Computed values

DFT (r2SCAN) run on Ba2YNbO6 (Fm-3m), (110) surface, 12.0 Å film finished: mean nearest-neighbour distance = 2.156 Å, extent of the slab's atomic coordinates along the surface normal = 11.35 Å, shortest nearest-neighbor distance = 1.833 Å
PBE+D3(BJ) run on β-InSe (P63/mmc) finished: a = 4.033 Å, unit-cell parameter c = 16.76 Å [experimental value: a = 4, c = 16.62 Å (β, exfoliated flakes, X-ray diffraction)]
DFT (PBEsol) run on calcium iridate (CaIrO3) (Cmcm), neutral calcium vacancy (V(Ca)), 30-atom simulation cell finished: average outward relaxation of the first-neighbor shell around the defect = 0.076 Å, maximum atomic displacement in the host lattice = 0.154 Å
PBE+D3(BJ) run on MoSSe (P-3m1), sheet, 1 layer (remark: doubtful) finished: EA = 3.56 eV
DFT (r2SCAN) run on cupric oxide (CuO) (P42/mmc), (101) surface plane, 10.1 Å thick layer finished: work function Φ = 5.46 eV [experimental value: CuO (C2/c): work function 5.34 eV (photoemission)]
DFT (PBEsol) run on silica (SiO2) (P6322), boron atom occupying a silicon lattice site (B(Si)), site fraction 1/12 (remark: doubtful: the cell's symmetry or starting geometry may have kept it from a lower structure) finished: largest single-site spin moment (m_max) = 0.193 μB
DFT (PBE) run on BaPtP (P213), strontium atom occupying a barium lattice site (Sr(Ba)), site fraction 1/8 finished: density of states within about 0.4 eV of the Fermi energy = 0.402 states/eV per atom
DFT (PBE) run on HfNbAlC (P-3m1), boron atom occupying a carbon lattice site (B(C)) (next to 6 Nb), site fraction 1/8 finished: density of states within about 0.4 eV of the Fermi energy = 0.353 states/eV per atom
optB88-vdW run on In2AlP2As (P-3m1) finished: density of states within about 0.4 eV of the Fermi energy = 0.392 states/eV per atom
rev-vdW-DF2 run on pyrochroite H2MnO2 (remark: not the ground state) finished: a = 3.324 Å, unit-cell parameter c = 4.617 Å, volumetric mass density = 3.343 g/cm³, mean nearest-neighbour distance = 1.223 Å, mean layer spacing = 4.617 Å [experimental value: a = 3.322, c = 4.734 Å (pyrochroite), density 3258 kg/m³ (trigonal, 286 K)]
PET-MAD-S 1.6 (machine-learned potential) run on ordered Ta0.5Nb0.5AsP (Cm) finished: shear modulus (VRH average) = 84.75 GPa, modulus of elasticity (Hill average) = 208.1 GPa, frequency of the highest optical mode at Γ in the computed cell = 387.7 1/cm, NbAsP–TaAsP mixing energy (Cm endmembers as reference) = -0.852 meV atom⁻¹
PBE+D3(BJ) run on TiSnSe4 (C2/m), 2D sheet, 2-layer slab finished: work function Φ = 5.71 eV
PBE+D3(BJ) run on Sb2SeTe2, 2D sheet (remark: doubtful) finished: E_vac − E_VBM = 5.42 eV
PET-OMAD-S+D3(BJ) (machine-learned potential) run on BiSb7Te3Se3 (Cm) finished: cell volume per atom = 27.8 Å3/atom
DFT-LDA run on wurtzite zinc telluride, magnesium atom occupying a zinc lattice site (Mg(Zn)), 1-in-18 doping, with +0.8% equibiaxial strain parallel to (0001) (remark: doubtful: it includes the strain energy of another functional's geometry) finished: substitution energy E_sub = -0.84 eV
DFT (PBE) run on ordered Ga0.5Al0.5N (Cm), boron atom occupying a gallium lattice site (B(Ga)) (site 3 of 3), site fraction 1/9 finished: a = 11.53 Å, unit cell dimension b = 3.138 Å, unit-cell parameter c = 7.432 Å, average distance from the impurity site to the 4 nearest atoms = 1.672 Å, lattice volume change on a per-atom basis = -3.273 %
HSE06@PBE run on LiGaS2 (R3m), (11-20) surface, 5.4 Å film finished: theoretical VBM–CBM gap = 3.37 eV [experimental value: bulk LiGaS2 (orthorhombic Pna21): band gap 4.15 eV (single crystal, optical absorption)]
DFT (PBEsol) run on TiCo6Ge6 (P6/mmm) finished: theoretical VBM–CBM gap = 0.00 eV
DFT (r2SCAN) run on RuAl2 (I4/mmm) finished: enthalpy of formation = -0.76 eV per atom
DFT-LDA run on Li2CaAg3 (P-3m1) finished: K0 = 51 GPa
HSE06@PBE run on antimony trisulfide (Sb2S3) (Pnma), 2D sheet, number of layers: 1 finished: theoretical VBM–CBM gap = 1.78 eV [experimental value: bulk Sb2S3 (Pnma): band gap 1.62 eV]
EAM (force field) run on copper (Cu) (Fm-3m), (001) surface plane, 9.1 Å thick layer finished: γ_surf = 1.29 J/m^2 [experimental value: Cu (Fm-3m): mean surface energy 1.7 J/m² (solid-vapor)]
DFT (PBE) run on tin dioxide (SnO2) (P42/nmc) finished: theoretical VBM–CBM gap = 0.75 eV [experimental value: SnO2 (P42/mnm): band gap 3.6 eV (300 K, optical)]
DFT (PBE) run on InGa2As3(100) surface (Imm2), 8.2 Å thick layer finished: E_vac − E_VBM = 4.94 eV